DFT results

1. cubic AuNb3 (space group No. 223), -1.5% biaxial strain in the (111) plane: GGA-PBEsol V/N 17.1 Å³ per atom; vs measured: unstrained AuNb3 (Pm-3n): volume = 17.56 Å³/atom (diffraction)
2. orthorhombic C2H3P (space group No. 36): rVV10 (remark: doubtful: two programs disagree under rVV10) V/N 13.0 Å³ per atom
3. tetragonal PdSc2Ti (space group No. 123): MACE-MPA-0 (machine-learned potential) V/N 19.0 Å³ per atom
4. Ta5V3N6 (space group C2/m): BEEF-vdW V/N 11.1 Å³ per atom